First-principles data

Ge2ZrHfO6 [Pmm2] | GGA-PBEsol | a-axis length 3.996 Å | unit-cell parameter b 7.997 Å | c-axis lattice parameter 4.263 Å | calculated density 6.228 g/cc | nearest-neighbor distance averaged over all atoms 2.046 Å
gallium monosulfide (GaS) [R3m], +3.6% strain applied along the [0001] axis | PBE+D3(BJ) | mean atomic volume 22 A^3/atom; vs lab value: unstrained GaS (P63/mmc): volume = 21.57 Å³/atom (diffraction)
SnSSe [P-6m2] | HSE | calculated electronic band gap 0.0 eV; vs lab value: SnSSe (alloy, P-3m1): band gap = 1.59 eV (nanostructure, diffuse reflectance)
hcp rhenium, under 2.5 GPa | optB88-vdW | mean atomic volume 15 A^3/atom; vs lab value: Re (P63/mmc) at ambient pressure: volume = 14.71 Å³/atom (diffraction)
LaC6 [Pm-3m] | GGA-PBEsol (remark: without LO-TO splitting) | ω_max(Γ) 1461 cm⁻¹
silicon(IV) oxide (SiO2) [C2] | HSE06@PBE | calculated electronic band gap 7.5 eV; vs lab value: SiO2 (phase not stated): band gap = 9.0 eV (indirect)
Ag9InSnSb [P4mm], +0.8% strain applied along the [110] axis | GGA-PBE | N(E) within ~0.4 eV of EF 0.314 states/eV per atom | strain energy 0.273 meV/atom | uniaxial tensile stress (negative in compression) 0.589 GPa
copper dioxide (CuO2) [Fd-3m] | PBE+U (remark: doubtful: the average over energy may be far from the value at the Fermi level itself, and can even change the other way) | spin polarisation near the Fermi level 72.19 %
La2NiO4 [I4/mmm], under 2 GPa | GGA-PBEsol | N(E) within ~0.2 eV of EF 0.431 states/eV per atom | spin polarisation near the Fermi level -77.34 % | max. atomic spin moment ms 0.875 Bohr magnetons; vs lab value: La2NiO4 (P42/ncm) at ambient pressure: ordered moment = 1.7 μB (for Ni, roughly)
Sr2CdWO6 [I4/m], keeping the Sr2MgWO6 lattice | LDA | nearest-neighbor distance averaged over all atoms 2.007 Å | ⟨d⟩ from the Cd site to its 6 NNs 2.131 Å
MnRuCo2Ge2 [P-3m1] | GGA-PBE | magnetic moment 0.8 Bohr magnetons per atom
Nb2CSi [R-3m] | r²SCAN | mean atomic volume 14 A^3/atom
WC-type NbN [P-6m2], -2.4% biaxial strain in the (10-10) plane | r²SCAN | mean atomic volume 10 A^3/atom; vs lab value: unstrained NbN (P-6m2): volume = 10.44 Å³/atom (diffraction)
rock salt zirconium(III) nitride [Fm-3m], +3% strain applied along the [111] axis | PET-OMat-S (machine-learned potential) | lowest ω_opt(Γ) (< 0 if imaginary) 449.7 cm⁻¹
AgAl [P-6m2] | PW91 | N(E) within ~0.2 eV of EF 0.242 states/eV per atom | mean magnitude of the group velocity on the Fermi surface 9.904 10⁵ m/s
ordered Ge0.5Si0.5O2 [Cmmm], sheared by +3% between the [010] and [100] axes | GGA-PBE | static dielectric constant ε0 13